α-Y2Si2O7: calculated and measured properties

Volume
- experiment: 11.89 Å³/atom (diffraction)
- calculated, DFT-PBEsol: 11.84 Å³/atom
- calculated, PET-OMAD-S (machine-learned potential): 11.84 Å³/atom
- calculated, PBE0: 11.94 Å³/atom
- calculated, DFT-r2SCAN: 11.95 Å³/atom
- calculated, r2SCAN+rVV10: 11.83 Å³/atom

Density
- experiment: 4.18 g/cm³ (α, theoretical (X-ray) density)
- calculated, PBE0: 4.37 g/cm³
- calculated, DFT-r2SCAN: 4.37 g/cm³
- calculated, DFT-PBEsol: 4.32 g/cm³
- calculated, r2SCAN+rVV10: 4.3 g/cm³